Computed values

formula & space group & case & measured & method & result \\
\hline
rhombohedral InAl$_{3}$As$_{2}$Sb$_{2}$ & No. 160 & lattice fixed to that of InAl$_{3}$P$_{2}$Sb$_{2}$ & - & DFT (r2SCAN) & calculated direct band gap 1.050 eV \\
trigonal PbHgSSe & No. 156 & - & - & PET-OMAD-S (machine-learned potential) & bulk modulus 46 GPa \\
rhombohedral NaBiSeTe & No. 160 & - & - & DFT (PBEsol) & bulk modulus 33 GPa \\
InS & R-3m & - & InS (Pnnm): smallest direct gap = 2.44 eV (single crystal, 300 K, optical measurements) & HSE06+D3(BJ) & calculated direct band gap 1.644 eV \\
CrFeIr2 & I-4m2 & - & - & hybrid DFT (HSE06) & DOS within ~0.2 eV of E$_{F}$ 0.637 states/eV per atom; spin polarization around the Fermi energy 7.74 %; largest local magnetic moment (spin contribution) 3.509 Bohr magnetons \\
trigonal Hf$_{3}$Pt$_{2}$SSe$_{9}$ & No. 156 & - & - & rVV10 & V/N 24.3 Å³/atom \\
MgCdSnS3 & P3m1 & - & - & EV93 & CBM effective mass 0.30 m_e \\
tetragonal rutile SnO$_{2}$ & - & (100)-plane biaxial strain: -0.75% & - & vdW-DF-C09 & strain energy per atom 0.650 meV/atom; half-trace of the in-plane stress tensor (compression negative) -1.142 GPa \\